Computed values

K2CuVSe4 (100) surface [Fddd], film 6.9 angstroms in thickness
functional: r2SCAN+rVV10
remark: doubtful: the run may have ended in a false, metastable or unconverged electronic or spin state
calculated band gap: 0.00 eV

SrGaSiH [P3m1], Sn-for-Ga substitution (Sn_{Ga}), 1 out of 9
functional: HSE06
calculated widest gap near the Fermi level: 0.786 eV
calculated gap between filled and empty levels: 0.000 eV

Hf4AlC2Se [P-6m2], (11-20) surface, 8.3 Å film
functional: LDA
work function: 3.67 eV

Ni3Fe [P63/mmc]
functional: r2SCAN+rVV10
calculated band gap: 0.00 eV

Ba2CoN2 [C2/m]
functional: MACE-MPA-0 (machine-learned potential)
bulk modulus: 33 GPa

YCuTe2 [P2/m]
functional: HSE06
calculated widest gap near the Fermi level: 0.874 eV
calculated gap between filled and empty levels: 0.874 eV
expt.: YCuTe2 (low-temperature trigonal, P-3m1): band gap 0.6 eV (ceramic)

TiCrAs [P-62m]
functional: PBEsol
density of states within about 0.4 eV of the Fermi level: 0.709 states/eV per atom

Ba4AsP (101) surface [P4/mmm], film 8.8 angstroms in thickness
functional: PBEsol
surface energy: 0.37 J/m²

Mo5B3 [Fmmm], Ga substituting for B (10-fold site), 1 in 12
functional: r2SCAN+SOC
substitution energy: 0.66 eV

SrLaAuGe (110) surface [F-43m], film 5.3 angstroms in thickness
functional: HISS+SOC
ionization potential: 3.10 eV

U2Pt2In (100) surface [P4/mbm], film 11.5 angstroms in thickness
functional: PBEsol
remark: not the ground state
net magnetic moment: 0.92 μB per atom

SrAgAlGa5 [P4mm]
functional: PBEsol
remark: doubtful: the cell and its end members may not have kept one structure
energy of mixing from SrAgAl6 and SrAgGa6 in the P4/mmm structure: 14.83 meV/atom

CdHgZnS3 [P21], In substituting for Hg, 1 in 6
functional: r2SCAN
substitution energy: -0.14 eV

MnFe3Si4 [R3]
functional: HSE06
density of states within about 0.4 eV of the Fermi level: 0.186 states/eV per atom
spin polarisation near the Fermi level: 28.48 %
largest spin moment on one atom: 3.268 μB

LuSeH [P-6m2]
functional: PBEsol
shear modulus (Hill average): 76.23 GPa
Young's modulus (Hill average): 180.4 GPa
elastic constant C11: 192.6 GPa
elastic constant C12: 51.77 GPa
elastic constant C13: 40.77 GPa
elastic constant C33: 202.2 GPa

InTeS2 [R-3m], (11-20) surface, 13.2 Å film
functional: BLYP
density of states within about 0.2 eV of the Fermi level: 0.280 states/eV per atom